ordered Rb<sub>2</sub>Te<sub>0.5</sub>Se<sub>0.5</sub>S<sub>2</sub> (space group Cm) by r2SCAN meta-GGA → conduction-band effective mass 0.59 m_e
K4PdPtS4 (space group Cm) by PBEsol+DMFT → largest long-lived d-shell local moment in the paramagnetic state 0.000 Bohr magnetons, largest equal-time local magnetic moment of any d shell 0.790 Bohr magnetons
V<sub>2</sub>CaO<sub>6</sub> (space group C2/m), +1% uniaxial strain along [001] by r2SCAN meta-GGA (remark: doubtful: two programs disagree under PBEsol) → lattice constant a 10.08 Å [observed: V2CaO6 (C2/m): a = 10.063, b = 3.674, c = 7.04 Å (powder, synchrotron X-ray diffraction, on the paper's own axes)]
Cu<sub>2</sub>MgBaP<sub>2</sub> (space group P-3m1), +1% biaxial strain in the (11-20) plane by HSE06 hybrid DFT → strain energy E<sub>s</sub> 1.740 meV per atom, ⟨σ<sub>∥</sub>⟩ (tension positive) 1.449 GPa
Pt<sub>6</sub>Y<sub>2</sub>B (space group Fm-3m) by r2SCAN meta-GGA → average DOS within approximately ±0.2 eV of the Fermi level 0.623 states/eV per atom
HfMgSiO<sub>5</sub> (space group Cc) by SOGGA → average high-frequency dielectric constant 3.395, long-wavelength index of refraction (isotropic average) 1.843
ordered ZnSe<sub>0.375</sub>Te<sub>0.625</sub> (space group P3m1) by Stillinger-Weber (force field) → polycrystalline shear modulus in the Voigt-Reuss-Hill approximation 29.50 GPa, Hill-averaged Young's modulus 77.85 GPa, elastic tensor component C<sub>11</sub> 118.9 GPa, elastic tensor component C<sub>12</sub> 57.61 GPa, elastic tensor component C<sub>13</sub> 46.41 GPa, elastic tensor component C<sub>33</sub> 110.4 GPa
GeBi<sub>2</sub>Te<sub>4</sub> (space group R-3m) by r2SCAN+rVV10 (remark: without LO-TO splitting) → ω<sub>max</sub>(Γ) 153 cm⁻¹ [observed: highest zone-centre phonon = 159.8 cm⁻¹ (single crystal, 4 K, Raman scattering)]